DFT results

SnHfO$_4$ (F$\bar{4}$3m) / LDA / volume 29.0 Å³/atom
Ga$_3$In$_2$PSb$_4$ (R3m), (10$\bar{1}$0) biaxial strain, ε = -1% / PET-MAD-S 1.6 (machine-learned potential) / volume 29.2 Å³/atom
MgCdZn2O4 (P3m1), -0.5% biaxial strain in the (0001) plane / PBE / volume 13.3 Å³/atom
WCoP (Pnma), [010] axis strained uniaxially by +2% / PBEsol / volume 12.0 Å³/atom
zirconium titanate (Pmc2$_1$) / RPBE / volume 19.3 Å³/atom
Zr$_2$Sr$_3$O$_7$ (I4/mmm) / PBEsol / volume 14.8 Å³/atom
dicopper tin trisulfide (Cm), [100] axis strained uniaxially by +2% / r2SCAN / volume 20.2 Å³/atom; vs experiment: unstrained Cu2SnS3 (Cc): volume = 20.06 Å³/atom (293 K, diffraction)
Fe$_4$Tb$_5$Sb$_4$ (R3m) / PBE / volume 22.6 Å³/atom